Simulation summary

Q: What does r²SCAN give for Zr3C2 (P63/mmc)?
A: The mass density is 6.222 g cm⁻³, the average nearest-neighbor distance is 2.275 Å, the cell parameter a is 3.326 Å, the lattice parameter c is 16.59 Å and the mean distance between the Zr site and its first-shell neighbors is 2.317 Å.

Task: estimate the revTPSS result for rhombohedral C$_2$SiTi (R3m) (remark: doubtful).
Answer: CBM effective mass 0.82 m_0

Task: estimate the GW (G₀W₀@PBE) result for PbSnO3 (P4mm).
Answer: theoretical bandgap 2.9 eV
When PbSnO3 (Fd-3m) is measured, the band gap is 2.8 eV (powder, UV-vis diffuse reflectance).

Q: What does WC give for tetragonal ordered PbZr$_{0.5}$Hf$_{0.5}$O$_3$ (I4mm) (cell parameters taken from Pb$_2$ZrTiO$_6$)?
A: The CBM effective mass is 0.30 m_0.

Q: What does GGA-PBEsol give for monoclinic NiPdSi$_4$Ti$_2$ (Pm) (+2.4% strain applied along the [001] axis)?
A: The longest center-to-vertex distance in the Si coordination polyhedron is 3.011 Å and the average lateral strain is -0.787 %.

Q: What does GGA-PBEsol give for monoclinic ordered In$_{0.5}$GaAl$_{0.5}$O$_3$ (Cm) (+1.5% equibiaxial strain in (001))?
A: The strain energy per atom is 4.566 meV atom⁻¹ and the mean in-plane stress σ$_∥$ (positive = tensile) is 4.556 GPa.

Task: estimate the GFN1-xTB (tight binding) result for rhombohedral ordered Sn$_{0.125}$Si$_{0.875}$ (R3) (at 6 GPa).
Answer: atomic volume 19 Å^3/atom

Task: estimate the LDA result for rhombohedral BiSb (R3m) (+1.5% strain applied along the [0001] axis).
Answer: cell parameter a 4.379 Å, lattice parameter c 11.40 Å, mass density 8.701 g cm⁻³, average nearest-neighbor distance 2.974 Å, shortest Bi–X distance (X in the first shell) 2.974 Å and longest center-to-vertex distance in the Bi coordination polyhedron 3.374 Å
As measured, unstrained BiSb (R-3m) has a density of 8.392 g/cm³ (284.15 K, specific gravity of Bi-Sb alloy).

Q: What does LDA give for cubic F$_6$K$_2$Si (Fm-3m) (ε = +3% along [111], all other strain components zero)?
A: The theoretical minimum direct band gap is 7.640 eV.
In experiments on unstrained F6K2Si (Fm-3m), the optical gap is 9.6 eV (powder, 7.3 K, exciton peak in synchrotron VUV luminescence excitation spectrum).

Q: What does GGA-PBEsol give for tetragonal As$_2$CaPd$_2$ (I4/mmm) (-4.5% equibiaxial strain in (001))?
A: The atomic volume is 18 Å^3/atom.

Q: What does GGA-PBE give for rhombohedral ordered Ge$_{0.5}$Si$_{0.5}$C (R3m)?
A: The cell parameter a is 3.181 Å, the lattice parameter c is 16.30 Å, the mass density is 4.353 g cm⁻³ and the average nearest-neighbor distance is 1.778 Å.

Q: What does SevenNet-l3i5+D3(BJ) (machine-learned potential) give for HfSnS2Se2 (P3m1) (-1.5% uniaxial strain along [11-20]) (remark: without LO-TO splitting)?
A: The highest-frequency Γ mode without LO–TO splitting is 318 cm^-1.